Simulation summary

## SrLaAuTe$_3$ [P2$_1$/m, no. 11]
r2SCAN+rVV10 results
volume: 33 Å³/atom

## Ba$_2$SrIrO$_6$ [Fm$\bar{3}$m, no. 225]
DFT (r2SCAN) results
volume: 16 Å³/atom
experiment: Ba2SrIrO6 (R-3m): volume 15.63 Å³/atom (298 K, diffraction)

## Pd4Cu3Sn [P4/mmm]
DFT (r2SCAN) results
volume: 14 Å³/atom

## La5Ru2Au [I4/mcm]
DFT (r2SCAN) results
volume: 28 Å³/atom

## YbPdAuSi2 [I-4m2]
DFT (r2SCAN) results
volume: 18 Å³/atom

## Co$_3$RuSb$_{12}$ [R$\bar{3}$, no. 148]
DFT (r2SCAN) results
volume: 24 Å³/atom

## Ni$_6$IrPd [P4/mmm, no. 123]
DFT (r2SCAN) results
volume: 12 Å³/atom

## Bi3ScCr2O12 [C2/c]
DFT (r2SCAN) results
volume: 14 Å³/atom